First-principles data

| compound | symmetry | case | theory | result | lab value |
|---|---|---|---|---|---|
| Au2F8Mn | P2_1/c | - | PBE+U | cell parameter a 5.746 Å; cell parameter along the b axis 5.871 Å; c-axis length 11.36 Å; lattice angle β of the conventional cell 110.0 degrees | - |
| berlinite AlPO4 | P3221 | +4.5% shear strain between [0001] and [11-20] | HSE06@PBE | calculated E_gap 7.38 eV | unstrained AlPO4 (phase not stated): optical gap = 8.1 eV |
| NaCl-type CsF | - | - | DFT (PBEsol) | mean atomic volume 26.3 Å³ per atom | volume = 27.11 Å³/atom (diffraction) |
| ZnSiN2 | R3m | -3% biaxial strain in the (0001) plane | GLLB-SC | calculated E_gap 1.85 eV | - |